Simulation summary

GaMn in Pm-3m was studied in RPBE (remark: not the ground state), where its volume equals 15.5 Å³ per atom. In experiments on LiCl (Fm-3m), the highest zone-centre phonon is 201 cm⁻¹ (film, far-infrared transmission). LiCl in P63mc (+4.5% shear strain between [0001] and [11-20]) was studied in PET-MAD-S 1.6 (machine-learned potential) (remark: without LO-TO splitting), where its highest zone-center phonon equals 375 cm⁻¹. As measured, ZrO2 (Fm-3m) at ambient pressure has a = 5.143 Å (diffraction). As measured, ZrO2 (cubic, Fm-3m) at ambient pressure has a density of 5.89 g/cm³ (single crystal). Within PBE, cubic zirconia in #225 (at 3 GPa) is found to have a lattice constant a of 5.097 Å, a density of 6.180 g/cm³, a mean distance to the nearest neighbour of 2.207 Å, a shortest distance from Zr to its first shell of neighbours of 2.207 Å, a longest distance from Zr to its first shell of neighbours of 2.207 Å and a change in volume of -1.232 %. In2AlPAs2 in I-4m2 was studied in LDA, where its lowest optical phonon at the zone centre (negative if imaginary) equals 59.51 cm⁻¹. As measured, Al8Fe4Nd (I4/mmm) has a = 8.78, c = 5.04 Å (ThMn12 type, X-ray diffraction). Al$_8$Fe$_4$Nd in #139 was studied in PBE, where its lattice constant a equals 8.780 Å and its lattice constant c equals 5.037 Å. Within r²SCAN+D3(BJ), ReWSe$_2$Te$_2$ in #187 is found to have a formation energy of -0.17 eV per atom. Within r2SCAN, Al$_2$B$_4$N$_5$Sb in #156 (remark: doubtful: the k-mesh, or the interpolation on it, may be too coarse) is found to have a density of states within about 0.4 eV of the Fermi level of 0.119 states/eV per atom. Experimentally, SrO (Fm-3m) has an electron mass of 0.77 m_e (polaron, Hall mobility). rock-salt strontium oxide in #225 was studied in TPSS, where its electron effective mass equals 0.51 electron masses. Within PBE, CuAg$_2$Co in #160 is found to have a volume of 14.8 Å³ per atom. Within LDA, GeSiO$_4$ in #216 is found to have a volume of 18.9 Å³ per atom. TaY$_2$AsO$_8$ in #8 was studied in MACE-MPA-0 (machine-learned potential), where its volume equals 12.5 Å³ per atom. Ga$_2$Pt$_3$La in #191 ((0001) biaxial strain, ε = +2%) was studied in WC, where its density of states within about 0.2 eV of the Fermi level equals 0.377 states/eV per atom, its energy relative to the unstrained cell equals 11.49 meV/atom and its mean in-plane stress, positive in tension equals 4.914 GPa. When unstrained NaMnO2 (C2/m) is measured, the ordered moment is 2.92 μB (for Mn). Within PBEsol, sodium manganese dioxide (NaMnO$_2$) in #13 ((010) biaxial strain, ε = -2.4%) is found to have a largest spin moment on one atom of 3.400 μB, an energy relative to the unstrained cell of 9.408 meV/atom and a mean in-plane stress, positive in tension of -5.819 GPa. Within PBEsol, Fe$_3$Mn$_2$ in #69 (uniaxial [010] strain of -1.2%) is found to have a lattice constant a of 2.794 Å, a lattice constant b of 3.873 Å, a lattice constant c of 19.75 Å, a density of 8.623 g/cm³, a mean distance to the nearest neighbour of 2.380 Å and a shortest distance from Mn to its first shell of neighbours of 2.369 Å. c-hafnium oxide (at 8 GPa) was studied in PBE, where its enthalpy relative to the P42/nmc structure equals 22.35 meV/atom. A sheet of GaS (-0.8% uniaxial strain in its plane, at right angles to a shortest lattice vector) was studied in revPBE+D3(BJ) (remark: without LO-TO splitting), where its highest zone-center phonon equals 373 cm⁻¹.